Calculations on AlB2-type ZrB2 [P6/mmm] (at 2.5 GPa) with DFT (LDA) yield an average volume per atom of 10 Å3/atom. Experimentally, ZrB2 (P6/mmm) at ambient pressure has a volume of 10.18 Å³/atom (diffraction). With DFT-r2SCAN, we obtain for B2AsSb [R3m, #160] (+3% uniaxial strain along [0001]) an average volume per atom of 16 Å3/atom.